Simulation summary

According to DFT-HSE06, (ClF4)(BF4) [#38] has a theoretical min. direct gap of 4.35 eV. At the DFT-HSE06 level, CaHfNi2Sb2 [P-4m2] shows a theoretical min. direct gap of 1.07 eV. According to HSE06+D3, ScP [#216] has a theoretical min. direct gap of 2.38 eV, a mass density of 2.53 g/cm^3 and an energy above the lowest-energy combination of other phases of 708 meV/atom. Measurements on ScP (Fm-3m) find a band gap of 1.1 eV and a density of 3.364 g/cm³ (X-ray). According to DFT-PBEsol, ordered Mg0.5Zn0.5O [#156] has a theoretical min. direct gap of 1.71 eV. As measured, Mg0.5Zn0.5O (alloy, P63mc) has a band gap of 4.5 eV (film). At the DFT-HSE06 level, Na2MgGeTe4 [#82] shows a theoretical min. direct gap of 2.17 eV. According to DFT-HSE06, InTeSe [#14] has a theoretical min. direct gap of 1.52 eV. According to DFT-HSE06, RbSc5Te8 [#12] has a theoretical min. direct gap of 1.23 eV, a theoretical E_gap with SO coupling of 0.77 eV, a mass density of 4.94 g/cm^3 and an energy above the lowest-energy combination of other phases of -8 meV/atom. At the PBE0 level, NaScTi2O6 [R3] shows a theoretical min. direct gap of 6.05 eV, a mass density of 3.90 g/cm^3 and an energy above the lowest-energy combination of other phases of 2 meV/atom. At the DFT-HSE06 level, KTlF2 [P4/nmm] shows a theoretical min. direct gap of 3.98 eV. At the DFT-HSE06 level, Na3La(BO3)2 [#14] shows a theoretical min. direct gap of 5.44 eV and a mass density of 3.48 g/cm^3. At the DFT-HSE06 level, cuspidine-type Nd4Ga2O9 (remark: 4f levels left out) shows a theoretical min. direct gap of 5.21 eV. At the r²SCAN+rVV10 level, MgAs2Te2Se2 [#166] shows a theoretical min. direct gap of 0.95 eV. At the DFT-HSE06 level, DyInI3Br [Pc] (remark: 4f levels left out) shows a theoretical min. direct gap of 3.22 eV and a theoretical E_gap with SO coupling of 3.04 eV. According to HSE06+D3, Na4SrBi2 [#141] has a theoretical min. direct gap of 0.84 eV, a mass density of 4.98 g/cm^3 and an energy above the lowest-energy combination of other phases of 58 meV/atom. At the HSEsol level, KYSnS4 [P21] shows a theoretical min. direct gap of 3.44 eV, a theoretical E_gap with SO coupling of 3.31 eV, a mass density of 3.34 g/cm^3 and an energy above the lowest-energy combination of other phases of 47 meV/atom. According to DFT-HSE06, SbAsTe3 [#12] has a theoretical min. direct gap of 0.64 eV. At the DFT-HSE06 level, PtGa2O5 [C2/m] shows a theoretical min. direct gap of 3.71 eV, a mass density of 7.05 g/cm^3 and an energy above the lowest-energy combination of other phases of 3 meV/atom. At the r²SCAN+D4 level, RhAsSe [#198] shows a theoretical min. direct gap of 1.54 eV. At the DFT-HSE06 level, K2CuV2O7 [#113] shows a theoretical min. direct gap of 3.65 eV. According to DFT-HSE06, SrTe [#194] has a theoretical min. direct gap of 2.92 eV. As measured, SrTe (Fm-3m) has a smallest direct gap of 3.6 eV (optical spectroscopy). At the DFT-HSE06 level, Sr2H2O [#164] shows a theoretical min. direct gap of 4.70 eV, a mass density of 3.93 g/cm^3 and an energy above the lowest-energy combination of other phases of 55 meV/atom. According to DFT-HSE06, BeAl2Te4 [#38] has a theoretical min. direct gap of 1.48 eV. At the DFT-HSE06 level, Sc2O3 [R-3c] shows a theoretical min. direct gap of 6.19 eV, a mass density of 3.94 g/cm^3 and an energy above the lowest-energy combination of other phases of 40 meV/atom. Experimentally, Sc2O3 (Ia-3) has a band gap of 6.3 eV. Experimentally, Sc2O3 (cubic, Ia-3) has a density of 3.91 g/cm³ (single crystal). At the r²SCAN+rVV10 level, InSi2P [#29] shows a theoretical min. direct gap of 1.13 eV.